Calculated properties

With DFT-r2SCAN, we obtain for Li2SrSiS4 (I-42m) an atomic volume of 20 Å3/atom.

Calculations on Pb2CdSSe2 (Imm2, No. 44) with DFT-r2SCAN yield an atomic volume of 26 Å3/atom.

Calculations on ordered K0.5Li0.5Se3At (R3, No. 146) with DFT-PBEsol yield an atomic volume of 36 Å3/atom.

Calculations on AlSBr (Pmn21, No. 31) with BEEF-vdW yield an atomic volume of 28 Å3/atom.

Calculations on Ti2V3Pd (R-3m, No. 166) with MACE-MPA-0 (machine-learned potential) yield an atomic volume of 15 Å3/atom.

With r2SCAN+rVV10, we obtain for Zr2W2C3 (R-3m, No. 166) an atomic volume of 13 Å3/atom.

With SCAN+rVV10, we obtain for ScTe (P4/nmm) an atomic volume of 25 Å3/atom. As measured, ScTe (P63/mmc) has a volume of 24.71 Å³/atom (293 K, diffraction).

Calculations on HfZr5Ga3N3 (Cm) with r2SCAN+rVV10+SOC yield an atomic volume of 16 Å3/atom.

With DFT-PBEsol, we obtain for Au2CdSiSeTe3 (Cm, No. 8) an atomic volume of 29 Å3/atom.

Calculations on CoPd5 (P-62m, No. 189) with PET-OMat-S (machine-learned potential) yield an atomic volume of 15 Å3/atom.

Calculations on InAuSb2 (P3m1, No. 156) with BLYP yield an atomic volume of 36 Å3/atom.

With DFT-r2SCAN, we obtain for pyrochlore Lu2V2O7 (at 6 GPa) an atomic volume of 11 Å3/atom.

With DFT-PBEsol, we obtain for CsNaPdH2 (I4mm, No. 107) an atomic volume of 22 Å3/atom.

Calculations on ordered LaAuZn2In0.5Ga0.5 (C222, No. 21) with SG4 yield an atomic volume of 20 Å3/atom.

Calculations on Pt3Ag2Cu (P-3m1, No. 164) with EAM (force field) yield an atomic volume of 15 Å3/atom.

Calculations on HfW2VC4 (I4/mmm, No. 139) with DFT-PBEsol yield an atomic volume of 10 Å3/atom.

Calculations on 2H delafossite silver aluminate (+2% uniaxial strain parallel to [0001]) with MS-PBEl yield an atomic volume of 11 Å3/atom. As measured, unstrained AgAlO2 (P63/mmc) has a volume of 11.09 Å³/atom (diffraction).

With r2SCAN+D3(BJ)+SOC, we obtain for FrCs3Br4 (Cmmm, No. 65) an atomic volume of 49 Å3/atom.

With DFT-HSE06, we obtain for Ti3Pt4 (I4/mmm, No. 139) an atomic volume of 16 Å3/atom.

With DFT-PBEsol, we obtain for ordered SnS0.125Se0.375Te0.5 (R-3m, No. 166) an atomic volume of 28 Å3/atom.

With rVV10, we obtain for PbCd2SeTe2 (P3m1, No. 156) an atomic volume of 29 Å3/atom.

With DFT-PBEsol, we obtain for Cu2GaScTe4 (I-4) an atomic volume of 28 Å3/atom.

Calculations on Pb3Si5 (Pmm2, No. 25) with HSE12s yield an atomic volume of 26 Å3/atom.

With r2SCAN+rVV10, we obtain for ZrPtGe2 (P4/nmm, No. 129) an atomic volume of 17 Å3/atom.

Calculations on BaRuIn3 (Pm-3m, No. 221) with DFT-r2SCAN yield an atomic volume of 28 Å3/atom.

Calculations on SnGeSi4 (Imm2, No. 44) (at 2 GPa) with DFT-r2SCAN yield an atomic volume of 22 Å3/atom.

With DFT-r2SCAN, we obtain for VNi (P4/mmm, No. 123) an atomic volume of 12 Å3/atom.

Calculations on In3AlN3As (Pm, No. 6) with DFT-PBEsol yield an atomic volume of 17 Å3/atom.

Calculations on SrCaTi2O6 (Pmc21) with DFT-PBEsol yield an atomic volume of 11 Å3/atom.

Calculations on Nb2AuC (R-3m, No. 166) with r2SCAN-L yield an atomic volume of 15 Å3/atom.

With GFN1-xTB (tight binding), we obtain for ordered AlP0.25As0.5Sb0.25 (R3m, No. 160) (at 1.5 GPa) an atomic volume of 22 Å3/atom.

Calculations on ordered Mg0.2Cd0.4Hg0.4Te (I-4m2, No. 119) with DFT-r2SCAN yield an atomic volume of 35 Å3/atom.